DFT results

Formula  Symmetry  System  Method  Remark  Highest zone-center phonon [cm-1]  measured
PtSrGe3  I4mm, #107  uniaxial strain ∥ [001]: +3.6%, transverse dimensions constant  PET-MAD-S 1.6 (machine-learned potential)  without LO-TO splitting  201  -
CsCl-type AlPd  -  under biaxial strain of +2.4% in the (001) plane  hybrid DFT (HSE06)  doubtful: the k-mesh, or the interpolation on it, may be too coarse; without LO-TO splitting  216  -
Al3NiCuIrZr3  P-6, #174  -  PET-OMat-S (machine-learned potential)  without LO-TO splitting  310  -
CaMgAu2  P4/mmm  +3.6% shear strain between [100] and [001]  hybrid DFT (HSE06)  without LO-TO splitting  233  -
ordered Mg0.25Cd0.75S0.25Se0.75  R3m, #160  (0001) biaxial strain, ε_∥ = +2%, ε_⊥ = 0  hybrid DFT (HSE06)  without LO-TO splitting  295  -
AlRh4Mg3  P4/mmm, #123  -  PET-OMat-S (machine-learned potential)  without LO-TO splitting  334  -
VPdSi2  P4/mmm  -  PET-OMAD-S (machine-learned potential)  without LO-TO splitting  343  -
In5Sb3Te3  Pmm2  -  GAM  without LO-TO splitting  164  -
Ag2CdGeS2Te2  Fmm2  -  PET-OMat-S (machine-learned potential)  without LO-TO splitting  300  -
AlCuPt2  P4/mmm, #123  -  DFT (PBEsol)  without LO-TO splitting  265  -
Ag3Au2  I4/mmm, #139  at 3 GPa  DFT-LDA  without LO-TO splitting  191  -
CuCaO2  P4/mmm, #123  -2% axial strain in the [100] direction  DFT (r2SCAN)  without LO-TO splitting  669  CuCaO2 (infinite-layer, P4/mmm): highest zone-centre phonon = 573 cm⁻¹ (film, 300 K, infrared reflectivity)